{"formula": "anti-CdI2-type Ti2O", "xc": "GFN1-xTB (tight binding)", "remark": "without LO-TO splitting", "highest Γ-point phonon frequency [1/cm]": 344}
{"formula": "Pb3MgSe2Te2", "sg": "R3m", "case": "(10-10) biaxial strain, ε = -1%", "xc": "r2SCAN", "lowest Γ-point phonon frequency excluding acoustic modes (imaginary reported as negative) [1/cm]": 36.04}
{"formula": "Ni5In", "sg": "P-62m", "xc": "r2SCAN", "magnetization M [μB per atom]": 0.37}
{"formula": "TaWGe", "sg": "P4/nmm", "xc": "PBEsol", "electronic DOS in a window of about ±0.2 eV centered on the Fermi energy [states/eV per atom]": 0.670, "unscreened plasma energy averaged over polarisation directions [eV]": 4.302, "in-plane Drude plasma frequency [eV]": 4.864, "Drude ħω_p (c-axis component) [eV]": 2.864, "product of resistivity and electron mean free path, averaged over directions [10⁻¹⁶ Ω m²]": 11.98, "ρ0λ within the basal plane [10⁻¹⁶ Ω m²]": 9.737}
{"formula": "NaSrP", "sg": "P-62m", "case": "on the lattice of NaBaP", "xc": "LDA", "hole eff. mass (directional harmonic avg.) [m_0]": 0.275}
{"formula": "Si2S3O", "sg": "C2", "case": "+2% biaxial strain in the (010) plane", "xc": "HSE06", "calculated band gap [eV]": 4.48}
{"formula": "Sc2RuPd", "sg": "Fm-3m", "xc": "r2SCAN", "a-axis length [angstrom]": 6.465, "crystal density [g/cm3]": 7.309, "mean distance to the closest neighbouring atom [angstrom]": 2.800}
{"formula": "ZnHfN2", "sg": "I-42d", "xc": "PET-OMat-S (machine-learned potential)", "lowest Γ-point phonon frequency excluding acoustic modes (imaginary reported as negative) [1/cm]": 128.7, "isotropic average of the lattice thermal conductivity tensor at 300 K [W/(m K)]": 17.23, "in-plane (⊥ c) lattice thermal conductivity at 300 K [W/(m K)]": 16.46, "lattice contribution to the c-axis thermal conductivity at 300 K [W/(m K)]": 18.75, "direction-averaged lattice contribution to the thermal conductivity at 300 K with every element isotopically pure [W/(m K)]": 18.05}
{"formula": "Ga2Al2N3P", "sg": "P3m1", "case": "+1.6% (0001) biaxial strain, out-of-plane dimension fixed", "xc": "r2SCAN", "lowest Γ-point phonon frequency excluding acoustic modes (imaginary reported as negative) [1/cm]": 81.61}
{"formula": "ordered MgSn0.75Ge0.25N2", "sg": "P1", "xc": "HSE06", "a-axis length [angstrom]": 5.380, "length of lattice vector b [angstrom]": 5.801, "c [angstrom]": 6.807, "crystal density [g/cm3]": 4.987, "mean distance to the closest neighbouring atom [angstrom]": 2.000}
{"formula": "Mg2Nb2O7", "sg": "C2/m", "xc": "r2SCAN", "ΔEf [eV/atom]": -2.93}
{"formula": "trigonal Se", "sg": "P3121", "case": "-2.25% biaxial strain in the (10-10) plane", "xc": "r²SCAN+D3(BJ)", "energy difference ΔE with respect to the unstrained lattice [meV atom⁻¹]": 3.960, "mean in-plane normal stress in the tension-positive convention [GPa]": -1.010}
{"formula": "Ga2AlN3", "sg": "I-4m2", "case": "uniaxial strain ε = -0.8% along [110]", "xc": "PET-OMAD-S (machine-learned potential)", "isotropic average of the lattice thermal conductivity tensor at 300 K [W/(m K)]": 103.5, "in-plane (⊥ c) lattice thermal conductivity at 300 K [W/(m K)]": 115.5, "direction-averaged lattice contribution to the thermal conductivity at 300 K with every element isotopically pure [W/(m K)]": 112.2}
{"formula": "CaAgGaAl2", "sg": "I4mm", "xc": "MS2", "electronic DOS in a window of about ±0.2 eV centered on the Fermi energy [states/eV per atom]": 0.348}
{"formula": "FeAu3", "sg": "I4/mmm", "xc": "HISS", "volume [Å3/atom]": 16.8}
{"formula": "Sc2NbVO7", "sg": "Cm", "xc": "TPSS", "remark": "doubtful: it includes the strain energy of another functional's geometry", "ΔEf [eV/atom]": -2.92}
{"formula": "CaS2", "sg": "I4/mcm", "case": "on the lattice of BaS2", "xc": "HSE06", "calculated band gap [eV]": 2.14}
{"formula": "SrLaAgSeTe2", "sg": "Cmcm", "xc": "r2SCAN", "lowest Γ-point phonon frequency excluding acoustic modes (imaginary reported as negative) [1/cm]": 42.22}
{"formula": "rock-salt BaTe", "sg": "Fm-3m", "case": "-1.5% biaxial strain in the (110) plane", "xc": "GW (G0W0 from PBE)", "calculated lowest direct band-gap energy E_dir [eV]": 2.811}
{"formula": "Zr2AlSi2", "sg": "Immm", "xc": "MACE-MPA-0 (machine-learned potential)", "remark": "without LO-TO splitting", "highest Γ-point phonon frequency [1/cm]": 394}
{"formula": "Ti2PtRhCu2Al2", "sg": "P-4m2", "xc": "SevenNet-0 (machine-learned potential)", "remark": "doubtful: it relaxed to a cell whose proportions differ from the given one's by over 8%", "C11 [GPa]": 194.7, "C12 [GPa]": 125.3, "C13 [GPa]": 159.0, "C33 [GPa]": 181.9, "C44 [GPa]": 37.76}
{"formula": "B2PAs", "sg": "P-4m2", "case": "at a pressure of 4 GPa", "xc": "SOGGA11", "remark": "doubtful", "mean clamped-ion dielectric constant": 10.03, "n_avg (long-wavelength limit, mean over directions)": 3.167}
{"formula": "CaIrO3-type MgGeO3", "xc": "MS0", "ΔEf [eV/atom]": -2.18, "measured": "MgGeO3 (phase not stated): formation enthalpy = -1208.3 kJ/mol (298 K)"}
{"formula": "Y3Sc5O4", "sg": "C2", "xc": "HSE06", "volume [Å3/atom]": 17.3}
{"formula": "WTi2C2Si", "sg": "P6_3/mmc", "xc": "HSE06", "remark": "without LO-TO splitting", "highest Γ-point phonon frequency [1/cm]": 663}
{"formula": "NiAgAl4", "sg": "P4/mmm", "xc": "r²SCAN+rVV10", "volume [Å3/atom]": 16.6}
{"formula": "B4P3Sb", "sg": "Amm2", "xc": "PBE0", "calculated band gap [eV]": 1.82}
{"formula": "WIr", "sg": "Cmmm", "xc": "r2SCAN", "electronic DOS in a window of about ±0.2 eV centered on the Fermi energy [states/eV per atom]": 0.683, "⟨vF⟩ [10⁵ m/s]": 4.217, "unscreened plasma energy averaged over polarisation directions [eV]": 5.202, "product of resistivity and electron mean free path, averaged over directions [10⁻¹⁶ Ω m²]": 9.554}
{"formula": "ordered IrCo2Al0.5Ga2.5", "sg": "I4/mmm", "xc": "HSE03", "electronic DOS in a window of about ±0.4 eV centered on the Fermi energy [states/eV per atom]": 0.320, "electron spin polarization in an energy window around EF [%]": -32.44, "highest spin moment of any atom [μB]": 1.306}
{"formula": "ordered Mg0.5Zn0.5S", "sg": "Pna2_1", "xc": "r²SCAN+D4", "calculated lowest direct band-gap energy E_dir [eV]": 3.545}
{"formula": "Mg4P6N12S", "sg": "I-43m", "xc": "HSE06", "volume [Å3/atom]": 12.3, "measured": "volume = 12.37 Å³/atom (diffraction)"}
{"formula": "Cu2Sn", "sg": "P4/nmm", "xc": "MS1", "calculated band gap [eV]": 0.00}